With M05-2X, we obtain for cadmium cyanamide (R-3m, no. 166) a calculated smallest direct gap of 6.366 eV.
With HSE, we obtain for Pd2NiGe4 (R-3m, no. 166) a calculated E_g of 0.0 eV.
Calculations on MgPb2SnSe4 (C2/m, no. 12) with HSE (remark: without LO-TO splitting) yield a highest optical phonon frequency at Γ of 192 cm-1.
With r²SCAN, we obtain for MgZn2O3 (P3m1) (at 5 GPa) a κ_l,avg (300 K) of 38.97 W/m·K, a lattice thermal conductivity perpendicular to the c axis at 300 K of 42.41 W/m·K, a κ_ph ∥ c at 300 K of 32.08 W/m·K and a Tr(κ_L)/3 at 300 K with zero isotopic mass variance of 42.40 W/m·K.
Calculations on BaSrGe (F-43m, no. 216) with MS2 yield a heat of formation of -0.5 eV/atom.
Calculations on Ba4CuZn (P4/mmm) with rVV10 yield a D(E) averaged from about 0.2 eV below to about 0.2 eV above E_F of 1.182 states/eV per atom.
Calculations on Ca3STe2 (I4/mmm) with MVS yield a directional harmonic mean hole mass ⟨1/m_h*⟩⁻¹ of 0.399 mₑ.
With HSE06+D3(BJ), we obtain for Au3SF2 (Immm, no. 71) a heat of formation of -0.2 eV/atom.
Calculations on TiWS2Te2 (P-6m2, no. 187) (+2% uniaxial strain along [11-20]) with optPBE-vdW yield a frequency of the lowest Γ-point optical mode (negative values denote imaginary frequencies) of 24.78 cm-1.
Calculations on V8Ir (I4/mmm) with TM yield a D(E) averaged from about 0.2 eV below to about 0.2 eV above E_F of 1.115 states/eV per atom.
With r²SCAN, we obtain for Cu2AlBSe4 (I-4) (+3% uniaxial strain along [001], other dimensions held) a frequency of the lowest Γ-point optical mode (negative values denote imaginary frequencies) of 71.91 cm-1.
Calculations on TiRu3Al2 (Cmmm, no. 65) with HSEsol yield a D(E) averaged from about 0.2 eV below to about 0.2 eV above E_F of 0.439 states/eV per atom.
With r²SCAN, we obtain for MgNi2Al (P4/mmm, no. 123) a ρ of 5.598 g/cm^3, a mean nearest-neighbour distance of 2.533 Å, a unit-cell parameter a of 4.173 Å, a c lattice constant of 2.874 Å and an avg. NN distance at the Ni site (8 neighbors) of 2.533 Å.
With r²SCAN, we obtain for Tl3RbS2 (P-4m2, no. 115) (at 0.5 GPa) a volume per atom of 34 Å^3/atom.
Calculations on Ta3Cu2 (I4/mmm) with HSE (remark: doubtful: it includes the strain energy of another functional's geometry) yield a heat of formation of 0.0 eV/atom.
With MACE-MPA-0 (machine-learned potential), we obtain for Heusler MnPd2Ge (Fm-3m) a heat of formation of -0.4 eV/atom.
With vdW-DF-cx, we obtain for W2IrCuAl2 (F222, no. 22) a volume per atom of 15 Å^3/atom.
With PET-MAD-S 1.6 (machine-learned potential), we obtain for AlGa3P3Sb (P3m1, no. 156) a bulk modulus of 70 GPa.
With r²SCAN, we obtain for TiNiAl2 (Cmcm, no. 63) an electron-phonon coupling constant λ of 0.283 and an electron mean free path (EMFP) at 300 K of 6.314 nm.
With HISS+SOC, we obtain for TiMnIrSn (F-43m, no. 216) a volume per atom of 15 Å^3/atom.
Calculations on Cu6MgAl (Fm-3m, no. 225) with mBEEF yield a heat of formation of -0.2 eV/atom.
Calculations on chromium(III) chloride (R-3c, no. 167) with rSCAN yield a highest spin magnetic moment among all atomic sites of 2.772 μ_B. Experiment gives CrCl3 (R-3) an ordered moment of 2.86 μB (single crystal, for Cr, 5.5 K, single-crystal neutron diffraction).
Calculations on Cd2SeS (P-4m2, no. 115) (4 + 4 superlattice) with PBEsol+D3 yield a calculated E_g of 0.9 eV.
Calculations on Ga3InAsSb2P (Pm, no. 6) with PET-OMAD-S (machine-learned potential) yield a bulk modulus of 55 GPa.
Calculations on Ca2AuO2Cl (R-3m, no. 166) with r²SCAN yield a frequency of the lowest Γ-point optical mode (negative values denote imaginary frequencies) of 69.59 cm-1, a κ_l,avg (300 K) of 4.731 W/m·K, a lattice thermal conductivity perpendicular to the c axis at 300 K of 5.328 W/m·K, a κ_ph ∥ c at 300 K of 3.538 W/m·K and a Tr(κ_L)/3 at 300 K with zero isotopic mass variance of 4.785 W/m·K.
With HSE, we obtain for Mo2RuNi (I4/mmm, no. 139) a heat of formation of 0.0 eV/atom.
With GGA-PBEsol, we obtain for bronze-phase titanium dioxide (+0.5% uniaxial strain along [010]) (remark: without LO-TO splitting) a highest optical phonon frequency at Γ of 834 cm-1. Experimentally, TiO2 (C2/m) has a highest zone-centre phonon of 857 cm⁻¹ (nanostructure, Raman spectroscopy).
Calculations on CdSnZn2Te4 (I-4, no. 82) (-1.5% uniaxial strain along [001]) with r2SCANh yield a calculated E_g of 1.0 eV.
With HSE, we obtain for WCrSi2C4 (P3m1) a calculated E_g of 0.0 eV.
With HSE, we obtain for K6O2S (P-31m) (at 3 GPa) a unit-cell parameter a of 6.781 Å, a c lattice constant of 6.074 Å, a ρ of 2.050 g/cm^3, a mean nearest-neighbour distance of 2.588 Å, a shortest bond length from K to its first coordination sphere of 2.532 Å and a longest K–X distance (X = first-shell neighbor) of 2.532 Å.
Calculations on Ba2CdTe2F2 (P-4m2) with PBE0 yield a volume per atom of 29 Å^3/atom.
With r²SCAN, we obtain for MnIn (P6/mmm, no. 191) a D(E) averaged from about 0.2 eV below to about 0.2 eV above E_F of 0.485 states/eV per atom, a DOS spin polarization near E_F of -43.42 % and a highest spin magnetic moment among all atomic sites of 3.892 μ_B.